Simulation summary

PBEsol gives NbTiO4 (P4/mmm) (uniaxial [001] strain of +0.8%) a magnetic moment of 0.16 μB/atom.
PBEsol predicts that CoCuSn2 (P-3m1) ((11-20)-plane biaxial strain: -2.4%, cell clamped out of plane) has a theoretical band gap of 0.00 eV.
PET-OMAD-S (machine-learned potential) predicts that LiAg2 (P-3m1) has a bulk modulus of 68 GPa.
LDA predicts that Cs2NaAlF6 (Fm-3m) has an electron effective mass of 0.44 m_e.
MACE-MPA-0 (machine-learned potential) gives rock-salt YP a shear modulus (Hill average) of 62.25 GPa, a Young's modulus (Hill average) of 152.8 GPa, an elastic constant C11 of 215.4 GPa, an elastic constant C12 of 32.50 GPa, an elastic constant C44 of 47.90 GPa and a Poisson's ratio (Hill average) of 0.228.
Experiment gives WSSe (alloy, P63/mmc) an optical gap of 1.77 eV (1 layer, micro-photoluminescence peak). HSE06 gives 2H-WSSe (P63mc) (+1.8% shear strain between [0001] and [11-20]) a theoretical smallest direct gap of 2.231 eV.
PBE predicts that KLiMnS2 (I-4m2) (remark: not the ground state; doubtful: it includes the strain energy of another functional's geometry) has a formation energy of -1.03 eV/atom.
PBE predicts that MgHgZn2S4 (P3m1) has a hole mass (harmonic mean over directions) of 0.454 m_e.